formula	space group	case	functional	remark	calculated band gap [eV]	expt.
In4TeSeS2	P3m1	-	r2SCAN+D3(BJ)	-	0.62	-
cubic InN	-	[111] axis strained uniaxially by -1%	DFT (PBEsol)	-	0.00	unstrained InN (zincblende, F-43m): band gap = 0.61 eV (direct)
InBN<sub>2</sub>	P3m1, #156	-	HSE06@PBE	-	1.92	-
Sn<sub>2</sub>Pb<sub>3</sub>Si<sub>3</sub>	P3m1, #156	-	LDA+SOC	-	0.00	-
w-BN	P63mc	+0.5% uniaxial strain along [0001]	GW (G0W0 from PBE)	-	6.70	unstrained BN (hexagonal, P63/mmc): band gap = 6.0 eV
Hg<sub>2</sub>O	Pn-3m, #224	under 0.5 GPa pressure	DFT-LDA	-	0.00	-
K<sub>4</sub>ZnP<sub>2</sub>	R-3m, #166	(0001) biaxial strain, ε = +1%	r2SCAN meta-GGA	-	1.30	-
WMo<sub>3</sub>S<sub>8</sub>	P-6m2, #187	(0001) biaxial strain, ε = -0.8%	HSE06@PBE	-	1.41	-
InGaS<sub>2</sub>	P6<sub>3</sub>mc, #186	in the unit cell of InGaSe<sub>2</sub>	HSEsol	-	1.25	-
sphalerite-type CdTe	-	(111) biaxial strain, ε = +2%	B3LYP	-	1.47	unstrained CdTe (zinc blende, F-43m): band gap = 1.5 eV
WMoSe<sub>2</sub>Te<sub>2</sub>	P3m1, #156	[11-20] axis strained uniaxially by +0.75%	HSE06 hybrid DFT	-	0.91	-
FeAs<sub>2</sub>	Pnnm, #58	in the unit cell of RuAs<sub>2</sub>	GW (G0W0 from PBE)	doubtful: the step to a band edge, which was taken from another method's bands, may not hold here	0.32	unstrained FeAs2 (marcasite/loellingite type, Pnnm): band gap = 0.2 eV (300 to 550 K, thermal gap, from slope Eg/2kT, resistivity vs temperature)
Li<sub>5</sub>CdAg<sub>6</sub>Sn<sub>4</sub>	Fmm2, #42	[001] axis strained uniaxially by -1%	PW91	-	0.00	-
HfRhSiP	P4/nmm, #129	-	DFT-LDA	-	0.00	-
PbCdGeS4	I-4	-	PBE0@PBE	-	3.52	-
RuNb<sub>4</sub>VN<sub>6</sub>	P3m1, #156	-	r2SCAN meta-GGA	-	0.00	-
Ga<sub>2</sub>AlN<sub>3</sub>	Cm, #8	-	HSE06@PBE	-	3.90	Ga2AlN3 (alloy, P63mc): band gap = 4.09 eV (film, photoluminescence peak)
VWCN	Pmn2<sub>1</sub>, #31	-	revPBE	-	0.00	-
Ba<sub>2</sub>SnTiO<sub>6</sub>	Amm2, #38	(001) biaxial strain, ε = +1%	DFT (PBE)	-	2.11	-
BiSbI6	-	sheet, +1.6% biaxial strain in its plane	DFT (PBEsol)	-	2.28	-
tetragonal scheelite BiVO<sub>4</sub>	I4<sub>1</sub>/a, #88	[110] axis strained uniaxially by -0.75%	DFT (PBEsol)	-	2.05	-
Ag<sub>2</sub>AlBC<sub>2</sub>	P-6m2, #187	under 2 GPa pressure	DFT (PBEsol)	-	0.00	-
GePbCSn	P3m1	-	SCAN	-	0.00	-
FeCo<sub>2</sub>Pt	Pmm2, #25	[010] axis strained uniaxially by +1.6%	LDA (VWN)	-	0.00	-
rutile TiO<sub>2</sub>	P4<sub>2</sub>/mnm, #136	-	HSE06 hybrid DFT	-	3.27	band gap = 3.1 eV (rutile, bulk)
SrH<sub>2</sub>	Pnma, #62	in the unit cell of BaH<sub>2</sub>	PBE0@PBE	-	4.80	-
RhAgCu4	Cm	on the lattice of NiAgCu4	DFT (PBE)	-	0.00	-
CuPt-ordered InGaSb<sub>2</sub>	R3m, #160	biaxially strained by +1.5% in the (0001) plane, cell otherwise fixed	PBE+D3(BJ)	-	0.00	unstrained Ga0.5In0.5Sb (alloy, F-43m): band gap = 0.43 eV
Al<sub>4</sub>P<sub>3</sub>As	Amm2, #38	-	DFT-LDA	-	1.23	-
WMoS<sub>2</sub>Se<sub>2</sub>	-	isolated sheet, uniaxially strained by +0.8% along a shortest lattice vector	DFT (PBE)	-	1.46	-
TiTlAlAs<sub>2</sub>	P-4m2, #115	-	DFT (PBEsol)	-	0.00	-
RhPtCo<sub>3</sub>Al<sub>10</sub>	Pm, #6	-	DFT (PBE)	-	0.00	-